DFT results

Task: estimate the SOGGA11-X result for Sb_Se (site 1 of 2) in Mg3Se2Te (space group Cc, No. 9) (1 of 16 replaced) (remark: doubtful).
Answer: computed largest spacing between adjacent energy levels near the Fermi level 2.596 eV

Task: estimate the r²SCAN result for HfFe2PbO6 (space group Amm2, No. 38) (remark: not the ground state).
Answer: computed largest spacing between adjacent energy levels near the Fermi level 0.826 eV and computed HOMO-LUMO energy gap ΔEHL 0.826 eV

Q: What does TPSS give for cadmium indate (CdIn2O4) (space group I4_1/amd, No. 141)?
A: The computed largest spacing between adjacent energy levels near the Fermi level is 1.114 eV and the computed HOMO-LUMO energy gap ΔEHL is 1.114 eV.

Q: What does HSE06 give for Si_Ge (site 2 of 2) in HfGe3O8 (space group C2/m, No. 12) (1 of 9 replaced)?
A: The computed largest spacing between adjacent energy levels near the Fermi level is 4.062 eV and the computed HOMO-LUMO energy gap ΔEHL is 4.062 eV.

Q: What does RS-DDH give for Ga2In3N5 (space group Imm2, No. 44)?
A: The computed largest spacing between adjacent energy levels near the Fermi level is 1.057 eV and the computed HOMO-LUMO energy gap ΔEHL is 1.057 eV.

Q: What does HSE06 give for neutral V_N (site 5 of 8) in AlGa2B5N8 (space group Pm, No. 6) (32 atoms per supercell) (remark: doubtful)?
A: The computed largest spacing between adjacent energy levels near the Fermi level is 1.335 eV, the total magnetic moment per cell is 0.500 Bohr magnetons and the largest on-site spin moment is 0.147 Bohr magnetons.

Q: What does LC-ωPBE give for ZnCd4SSe4 (space group R3m, No. 160)?
A: The computed largest spacing between adjacent energy levels near the Fermi level is 6.298 eV and the computed HOMO-LUMO energy gap ΔEHL is 6.298 eV.

Task: estimate the OFR2 result for neutral P_Al (site 1 of 5) in Al4P3As (space group Amm2, No. 38) (32 atoms per supercell).
Answer: computed largest spacing between adjacent energy levels near the Fermi level 0.699 eV and computed HOMO-LUMO energy gap ΔEHL 0.000 eV

Q: What does r²SCAN+rVV10 give for Pb_Sn in tin(II) oxalate (SnC2O4) (space group C2/c, No. 15) (1 of 6 replaced)?
A: The computed largest spacing between adjacent energy levels near the Fermi level is 2.776 eV and the computed HOMO-LUMO energy gap ΔEHL is 2.776 eV.

Task: estimate the LDA result for PbMgBr4 (space group P2/m, No. 10).
Answer: computed largest spacing between adjacent energy levels near the Fermi level 2.706 eV and computed HOMO-LUMO energy gap ΔEHL 2.706 eV

Task: estimate the r²SCAN+D3(BJ) result for Bi_Mg (site 1 of 3) in wadsleyite (magnesium orthosilicate) (space group Imma, No. 74) (1 of 8 replaced).
Answer: computed largest spacing between adjacent energy levels near the Fermi level 2.114 eV and computed HOMO-LUMO energy gap ΔEHL 1.128 eV
Experimentally, undoped Mg2SiO4 (Pnma) has an optical gap of 8.4 eV (optical absorption and reflectivity).

Task: estimate the PBEsol result for Ga2BP3 (space group P3m1).
Answer: computed largest spacing between adjacent energy levels near the Fermi level 0.661 eV and computed HOMO-LUMO energy gap ΔEHL 0.661 eV

Task: estimate the HSE06 result for Na_Si in stishovite (silica) (space group P4_2/mnm, No. 136) (dopant: Na, 12.5%).
Answer: computed largest spacing between adjacent energy levels near the Fermi level 4.915 eV, computed HOMO-LUMO energy gap ΔEHL 0.000 eV, total magnetic moment per cell 2.999 Bohr magnetons and largest on-site spin moment 0.438 Bohr magnetons
In experiments on undoped SiO2 (P42/mnm), the optical gap is 8.75 eV (single crystal, 290 K, optical absorption threshold).

Q: What does r²SCAN give for neutral Ag_i in InAg5F8 (space group C2/m, No. 12) (28 atoms per supercell) (remark: doubtful: the cells may differ in a second way, such as a distortion that only some of them made, so their differences needn't come from the stated change)?
A: The computed largest spacing between adjacent energy levels near the Fermi level is 0.734 eV.

Q: What does CAM-B3LYP give for Cr_Bi (6-fold site) in bismuth dioxide (BiO2) (space group P-1, No. 2) (1 of 12 replaced)?
A: The computed largest spacing between adjacent energy levels near the Fermi level is 4.750 eV, the computed HOMO-LUMO energy gap ΔEHL is 4.750 eV, the total magnetic moment per cell is 1 Bohr magnetons and the largest on-site spin moment is 0.956 Bohr magnetons.
Experimentally, undoped BiO2 (monoclinic, C2/c) has an optical gap of 2.0 eV (powder, UV-Vis diffuse reflectance).

Q: What does SOGGA give for GaIn5Se3S3 (space group P3m1, No. 156)?
A: The computed largest spacing between adjacent energy levels near the Fermi level is 0.499 eV and the computed HOMO-LUMO energy gap ΔEHL is 0.499 eV.

Task: estimate the HSE06 result for NiCs2P2S6 (space group P2_1/c, No. 14).
Answer: computed largest spacing between adjacent energy levels near the Fermi level 2.992 eV, computed HOMO-LUMO energy gap ΔEHL 2.992 eV and largest on-site spin moment 1.585 Bohr magnetons

Task: estimate the HSE06 result for In substituting for Al (site 7 of 7) in Al7As5Sb2 (space group R3m) (1 in 21) (remark: doubtful).
Answer: computed largest spacing between adjacent energy levels near the Fermi level 1.168 eV

Task: estimate the CAM-B3LYP result for neutral I_Br (2-fold site) in Zn3AsBr2I (space group Pm, No. 6) (28 atoms per supercell).
Answer: computed largest spacing between adjacent energy levels near the Fermi level 4.783 eV and computed HOMO-LUMO energy gap ΔEHL 4.783 eV

Q: What does HSE06 give for neutral V_B (site 3 of 5) in Ga2B5N6As (space group Cm, No. 8) (42 atoms per supercell) (remark: doubtful)?
A: The computed largest spacing between adjacent energy levels near the Fermi level is 0.366 eV.

Q: What does HSE06 give for Se_F (site 2 of 3) in BaBOF3 (space group P2_1/c, No. 14) (1 of 24 replaced)?
A: The computed largest spacing between adjacent energy levels near the Fermi level is 3.991 eV, the computed HOMO-LUMO energy gap ΔEHL is 1.526 eV and the total magnetic moment per cell is 1 Bohr magnetons.

Q: What does r²SCAN give for Sn2Li2Se3 (space group P-1, No. 2)?
A: The computed largest spacing between adjacent energy levels near the Fermi level is 0.411 eV and the computed HOMO-LUMO energy gap ΔEHL is 0.411 eV.

Q: What does PBEsol give for Hg_Al in silver aluminum telluride (AgAlTe2) (space group I-42d, No. 122) (1 of 8 replaced)?
A: The computed largest spacing between adjacent energy levels near the Fermi level is 0.960 eV and the computed HOMO-LUMO energy gap ΔEHL is 0.000 eV.
Experiment gives undoped AgAlTe2 (chalcopyrite, I-42d) a band gap of 2.27 eV (300 K).

Task: estimate the rev-vdW-DF2 result for ZrTeS4 (space group Pmn2_1, No. 31).
Answer: computed largest spacing between adjacent energy levels near the Fermi level 1.193 eV and computed HOMO-LUMO energy gap ΔEHL 1.193 eV

Task: estimate the HSE06 result for Mn_Fe in FeAgF4 (space group Cmcm, No. 63) (1 of 6 replaced) (remark: not the ground state).
Answer: computed largest spacing between adjacent energy levels near the Fermi level 3.184 eV, computed HOMO-LUMO energy gap ΔEHL 3.184 eV, total magnetic moment per cell 29 Bohr magnetons and largest on-site spin moment 4.258 Bohr magnetons

Task: estimate the HSE06 result for Eu substituting for Ba (10-fold site) in BaHBr2 (space group P2/m) (1 in 8) (remark: doubtful).
Answer: computed largest spacing between adjacent energy levels near the Fermi level 4.127 eV

Q: What does r²SCAN give for CsZnAs (space group C2/m)?
A: The computed largest spacing between adjacent energy levels near the Fermi level is 1.395 eV and the computed HOMO-LUMO energy gap ΔEHL is 1.395 eV.

Q: What does HSE06 give for β-CaB2H8 (space group P4_2/m, No. 84)?
A: The computed largest spacing between adjacent energy levels near the Fermi level is 6.495 eV and the computed HOMO-LUMO energy gap ΔEHL is 6.495 eV.

Q: What does LDA give for neutral V_Te (site 3 of 5) in CdMg4Te5 (space group R3m, No. 160) (30 atoms per supercell)?
A: The computed largest spacing between adjacent energy levels near the Fermi level is 1.113 eV and the computed HOMO-LUMO energy gap ΔEHL is 1.113 eV.

Task: estimate the HSE06 result for neutral V_Se (site 1 of 2) in Zn4S3Se (space group Cm, No. 8) (32 atoms per supercell).
Answer: computed largest spacing between adjacent energy levels near the Fermi level 2.382 eV and computed HOMO-LUMO energy gap ΔEHL 2.382 eV

Q: What does N12-SX give for Au_Al in Rh2O3(II)-type alumina (1 of 16 replaced)?
A: The computed largest spacing between adjacent energy levels near the Fermi level is 2.932 eV, the computed HOMO-LUMO energy gap ΔEHL is 2.314 eV, the total magnetic moment per cell is 2 Bohr magnetons and the largest on-site spin moment is 0.976 Bohr magnetons.
When undoped Al2O3 (α (sapphire), R-3c) is measured, the band gap is 8.8 eV.

Task: estimate the DD-RSH-CAM result for Al_Pb in PbCaSr2S4 (space group P2/m, No. 10) (dopant: Al, 16.7%).
Answer: computed largest spacing between adjacent energy levels near the Fermi level 1.555 eV, computed HOMO-LUMO energy gap ΔEHL 1.323 eV, total magnetic moment per cell 1 Bohr magnetons and largest on-site spin moment 0.316 Bohr magnetons